| Compound | Space group | System | experiment | Method | Remark | Result |
|---|---|---|---|---|---|---|
| Sb2Ti4O11 | C2/m, #12 | - | - | DFT-r2SCAN | - | ΔEf -2.71 eV per atom |
| IrIn2 | P4/mmm, #123 | - | - | DFT-PBEsol | - | DOS within ~0.2 eV of EF 0.291 states/eV per atom; average electron speed at the Fermi level 8.135 10⁵ m/s; isotropic shear modulus μ (Hill approximation) 47.06 GPa; Young's modulus E in the Hill approximation 124.0 GPa; elastic tensor component C11 178.6 GPa; elastic tensor component C12 55.84 GPa |
| C | Fd-3m, #227 | -1.2% biaxial strain in the (110) plane | unstrained C (diamond, Fd-3m): highest zone-centre phonon = 1331 cm⁻¹ (Raman) | DFT-r2SCAN | without LO-TO splitting | top zone-centre optical mode 1368 1/cm |
| Au2HgSnTe4 | I-42m, #121 | - | - | DFT-r2SCAN | - | DOS within ~0.2 eV of EF 0.100 states/eV per atom |
| K2PdF3Cl | Amm2, #38 | - | - | mBEEF | doubtful | mh* (harmonic average over directions) 1.967 m_0 |
| Hf2NbSe2Te4 | P3m1 | +0.5% uniaxial strain along [11-20] | - | PBEsol+DMFT | - | largest long-lived d-shell local moment in the paramagnetic state 0.275 Bohr magnetons; largest instantaneous d-electron local moment 1.787 Bohr magnetons; quasiparticle mass enhancement 1.135 |
| LuTlSSe | P-6m2, #187 | - | - | DFT-r2SCAN | - | average electron effective mass 0.40 m_0 |
| Zn3Al | C2/m, #12 | +2% biaxial strain in the (010) plane | - | SevenNet-0 (machine-learned potential) | - | volume per atom 15.6 A^3/atom |
| Fr2RhF5 | P4/mmm, #123 | -1% biaxial strain in the (001) plane | - | r2SCAN+D3(BJ) | - | volume per atom 22.4 A^3/atom |
| ordered Hg0.5Zn0.5Se | P3m1, #156 | - | - | LC-ωPBE | - | calculated Eg (direct) 5.150 eV |
| fluorite-type PtSn2 | - | -2.4% biaxial strain in the (110) plane | unstrained PtSn2 (Fm-3m): volume = 22.19 Å³/atom (diffraction) | DFT-PBEsol | - | volume per atom 22.0 A^3/atom |
| AgLaZnIn2 | I4mm, #107 | on the lattice of MgLaZnIn2 | - | DFT-r2SCAN | - | c-axis resistivity–mean free path product 17.78 10⁻¹⁶ Ω m² |
| LiCuAl2S4 | I-4, #82 | - | - | MS0 | - | ΔEf -1.19 eV per atom |
| ZnYAl4 | P-3m1, #164 | - | - | PET-OMat-S (machine-learned potential) | without LO-TO splitting | top zone-centre optical mode 408 1/cm |
| Ti4CuAgAl6 | C2/m, #12 | - | - | MACE-MPA-0 (machine-learned potential) | - | volume per atom 15.7 A^3/atom |
| CsLiCdS2 | P3m1, #156 | - | - | PET-MAD-S 1.6 (machine-learned potential) | - | frequency of the lowest Γ-point optical mode (negative values denote imaginary frequencies) 56.28 1/cm |
| LiAlTe2 | I4/mcm, #140 | - | - | SG4 | without LO-TO splitting | top zone-centre optical mode 335 1/cm |
| Ti3Cu4Sn2 | P-62m, #189 | - | - | DFT-PBEsol | - | B0 132 GPa |
| MgAl2ZrO6 | P-3m1 | - | - | DFT-r2SCAN | doubtful | average electron effective mass 5.21 m_0 |
| stannite Cu2ZnSiTe4 | I-42m, #121 | -0.75% uniaxial strain along [110] | unstrained Cu2ZnSiTe4 (tetragonal, I-42m): band gap = 1.47 eV | B3LYP | - | calculated bandgap 1.25 eV |
| BaTa2O6 | P4/mmm, #123 | - | - | DFT-PBEsol | - | volume per atom 14.1 A^3/atom |
| L12 HfPt3 | Pm-3m | - | HfPt3 (P63/mmc): formation enthalpy = -1.33 eV/atom (298 K) | vdW-DF2 | - | ΔEf -1.03 eV per atom |
| Ge2Sn3S4Se6 | P3m1, #156 | - | - | PBEsol0 | - | calculated bandgap 1.18 eV |
| 4H-Ge | - | -2.4% uniaxial strain along [11-20], other dimensions held | - | DFT-PBEsol | - | energy difference ΔE with respect to the unstrained lattice 5.669 meV atom⁻¹; longitudinal stress in uniaxial tension (+) or compression (−) -3.391 GPa |